Calculated properties

formula	symmetry	system	lab value	theory	result
Pt$_9$ZnIn$_2$ intermetallic	#123	neutral vacancy on the platinum sublattice (site 1 of 4), 24-atom supercell	-	HSE06	DOS within ~0.4 eV of E$_F$ 0.615 states/eV per atom
La2RuPd	Fm-3m	-	-	PBEsol	DOS within ~0.2 eV of E$_F$ 0.605 states/eV per atom; mean carrier speed at the Fermi energy 3.480 10⁵ m/s
YScN2	C2/m	neutral Y-on-Sc antisite (site 2 of 2), 32-atom cell	-	r²SCAN	average outward displacement of the defect's nearest neighbors 0.067 angstrom; maximum host-atom displacement Δr$_{max}$ 0.079 angstrom
vanadium bismuth oxide VBiO$_3$	#62	-	-	r2SCAN+rVV10	volume 12 Å^3/atom
BaAu$_2$GaAl intermetallic	#119	-	-	HSE06	theoretical band gap E$_g$ 0.0 eV
LiNbO3-type zinc metagermanate	#161	manganese at the zinc position, substitution level 1/8	-	HSE06	theoretical widest gap in the density of states around E$_F$ 2.458 eV; theoretical energy gap between occupied and unoccupied states 2.458 eV; net magnetic moment of the simulation cell (spin only) 5 Bohr magnetons; maximum site-projected spin moment 4.306 Bohr magnetons
Fe$_5$Sn intermetallic	#164	-	-	PBEsol	aggregate shear-wave velocity V$_S$ 2.768 km/s; θ$_D$ from elastic constants 398.6 K
CdS (cadmium sulfide)	#160	(11$\bar{2}$0) surface plane, 10.3 Å slab	CdS (P63mc): electron affinity 4.5 eV (n-type)	PBEsol	E$_{vac}$ − E$_{CBM}$ 4.4 eV
Hf$_5$Co$_4$Pd intermetallic	#123	neutral palladium-on-hafnium antisite defect (site 1 of 3), relative to the pure elements, supercell of 40 atoms	-	PBEsol	defect formation enthalpy ΔH$_f$ 0.1 eV
BeTe	F-43m	-	BeTe (F-43m): C11 89 GPa (film, Raman frequencies of folded acoustic phonons)	HSE06	G$_{VRH}$ 43.87 GPa; aggregate Young's modulus Y (VRH) 106.1 GPa; C$_{11}$ 104.3 GPa; C$_{12}$ 39.08 GPa; C$_{44}$ 53.49 GPa; ν$_H$ 0.209
CdZn$_2$SSe$_2$	#21	-	-	PBEsol	volume 21 Å^3/atom
HfNiAl$_5$ intermetallic	#123	-	-	r2SCAN+rVV10	DOS within ~0.4 eV of E$_F$ 0.347 states/eV per atom
InCrO2	R-3m	(11-20) surface, 6.0 Å film	-	r²SCAN	surface energy per unit area 1.6 J/m2
RhPt intermetallic	#129	-	-	v2-sregTM	DOS within ~0.4 eV of E$_F$ 1.477 states/eV per atom
ZrFeNiSi2	I-4m2	neutral Fe vacancy, 25-atom cell	-	r²SCAN	average outward displacement of the defect's nearest neighbors -0.138 angstrom; maximum host-atom displacement Δr$_{max}$ 0.138 angstrom
In3B2P2As3	Cm	Sb substituting for P (3-fold site), 1 in 6	-	r²SCAN	DOS within ~0.4 eV of E$_F$ 0.029 states/eV per atom
K2CuNbSe4	Fddd	(100) surface, 4.3 Å film	-	r²SCAN	average nearest-neighbor distance ⟨d$_{NN}$⟩ 2.580 angstrom; distance between the top and bottom atomic planes of the slab 4.416 angstrom; shortest interatomic distance 2.293 angstrom
trirutile-type magnesium tantalate	-	carbon at the oxygen position (site 1 of 2), substitution level 1/24	undoped MgTa2O6 (P42/mnm): band gap 4.28 eV (absorption edge in optical transmission)	HSE06	theoretical widest gap in the density of states around E$_F$ 1.799 eV; theoretical energy gap between occupied and unoccupied states 1.799 eV; net magnetic moment of the simulation cell (spin only) 2 Bohr magnetons; maximum site-projected spin moment 1.079 Bohr magnetons
tantalum vanadium telluride TaV$_3$Te$_8$	#166	2D form, N = 2 layers	-	LDA	magnetization M 0.3 Bohr magnetons per atom
Ag$_3$NO$_3$Se	#161	tin at the silver position, substitution level 1/12	-	PBEsol	energy of substitution -0.2 eV
InAlS2	Pnma	-	-	r2SCAN+rVV10	E$_f$ -0.9 eV per atom
PbCdBr$_2$I$_2$	#12	2D form, N = 3 layers	-	N12	E$_{vac}$ − E$_{CBM}$ 3.7 eV
CaHfCu$_4$Al$_2$ intermetallic	#187	-	-	r²SCAN	lattice constant a 4.234 angstrom; unit cell dimension c 8.490 angstrom
CaB$_4$ (calcium tetraboride)	#62	-	-	vdW-DF2	volume 10 Å^3/atom